compound & symmetry & case & functional & remark & result & lab value \\
\hline
MgHf3Pd4 & P4/mmm & neutral Hf-on-Pd antisite defect (HfPd), supercell of 32 atoms & r2SCAN+rVV10 & - & D(E) averaged from about 0.4 eV below to about 0.4 eV above EF 0.773 states/eV per atom & - \\
TiTaMo2(001) slab & Cmcm & 6.7 Å thick layer & r2SCAN+SOC & - & workfunction 4.72 eV & - \\
NbPd2 & Immm & - & EV93 & - & D(E) averaged from about 0.4 eV below to about 0.4 eV above EF 0.625 states/eV per atom & - \\
discandium carbide & R-3m & neutral Sc vacancy (VSc), supercell of 36 atoms, under scandium-rich conditions & DFT-LDA & doubtful: it includes the strain energy of another functional's geometry & E_f 4.16 eV & - \\
Y3Co(001) slab & Pnma & 6.2 Å thick layer & hybrid DFT (HSE06) & doubtful: it includes the strain energy of another functional's geometry & surface formation energy 1.05 J m⁻² & - \\
Zr3TiO8 & Fmm2 & - & MVS & - & computed max. energy gap near EF 3.955 eV; computed energy gap between occupied and unoccupied states 3.955 eV & - \\
Cs2SnBrI3 & Immm & - & DFT (r2SCAN) & - & a-axis length 5.837 angstrom; b 6.161 angstrom; lattice constant c 19.42 angstrom & - \\
L12 TiPt3 & - & Au on the Ti site (AuTi), substituted fraction x = 1/8 & DFT (r2SCAN) & - & a-axis length 3.927 angstrom; average of the 12 shortest interatomic distances from the doping site 2.841 angstrom; volume change per atom 0.487 % & - \\
InBP2 & R3m & (11-20) surface, 3.6 Å film & HISS & doubtful: this k-mesh is coarse for a metal & valence band maximum below the vacuum level 5.89 eV & - \\
Ti4IrCu(110) slab & P4/mmm & 4.2 Å thick layer & DFT (PBEsol) & - & D(E) averaged from about 0.2 eV below to about 0.2 eV above EF 1.686 states/eV per atom & - \\
4H-SnS2 & P63mc & As substituting for Sn, 1 in 8 & MGGAC & doubtful & total spin magnetic moment of the cell 0.137 μ_B; largest local magnetic moment (spin contribution) 0.018 μ_B & - \\
AmSb & R-3m & La substituting for Am, 1 in 14 & DFT (PBEsol) & doubtful & D(E) averaged from about 0.4 eV below to about 0.4 eV above EF 2.183 states/eV per atom & - \\
Y2FeZnC & P4/mmm & - & PBEsol+DMFT & - & largest long-lived d-shell local moment in the paramagnetic state 0.352 μ_B; instantaneous d-shell moment (maximum over sites) 1.823 μ_B & - \\
Pb3Hg3SeS5 & Cm & - & DFT (r2SCAN) & - & theoretical density 7.232 g/cm^3; mean nearest-neighbour (NN) spacing 2.615 angstrom; a-axis length 15.65 angstrom; b 4.244 angstrom; lattice constant c 10.39 angstrom; β (conventional cell) 103.3 deg & - \\
RuAsSe(001) slab & P21 & 8.5 Å thick layer & mTASK & - & workfunction 4.54 eV & - \\
natisite-type Na2TiGeO5 & - & Sb on the Ge site (SbGe), substituted fraction x = 1/4 & DFT (PBEsol) & - & ΔE_sub 2.89 eV & - \\
RuSb(010) slab & Pnma & 3.8 Å thick layer & DFT (PBEsol) & - & workfunction 4.74 eV & - \\
Ru2CoCuAl4 & - & thin film exposing the (110) face, ~8 Å thick, outermost Al replaced by Ni & DFT (r2SCAN) & - & D(E) averaged from about 0.2 eV below to about 0.2 eV above EF 0.742 states/eV per atom; spin polarization P close to the Fermi level -29.46 %; largest local magnetic moment (spin contribution) 1.936 μ_B & - \\
MoNi5 & P-62m & (10-10) surface, 15.1 Å film & DFT (r2SCAN) & - & workfunction 4.79 eV & - \\
Zr4AlN2 & Cmcm & neutral O interstitial (O_i), supercell of 28 atoms & r2SCAN+D3(BJ)-ATM & - & D(E) averaged from about 0.4 eV below to about 0.4 eV above EF 0.362 states/eV per atom & - \\
Cs2TcF6(11-20) slab & P-3m1 & 12.4 Å thick layer & r2SCAN+SOC & - & computed electronic band gap 0.00 eV & - \\
Zr3InN2 & P63/mmc & neutral Zr-on-In antisite, 36-atom cell, from the pure elements & hybrid DFT (HSE06) & doubtful: it includes the strain energy of another functional's geometry & E_f 0.62 eV & - \\
Sc3PtZn3Si2 & P-62m & - & MACE-MPA-0 (machine-learned potential) & - & softest optical mode frequency at q = 0 (negative if unstable) 89.69 1/cm & - \\
strontium pyrovanadate & C2/m & - & DFT (r2SCAN) & - & volume per atom 16.4 Å³/atom & Sr2V2O7 (P41): volume 14.50 Å³/atom (diffraction) \\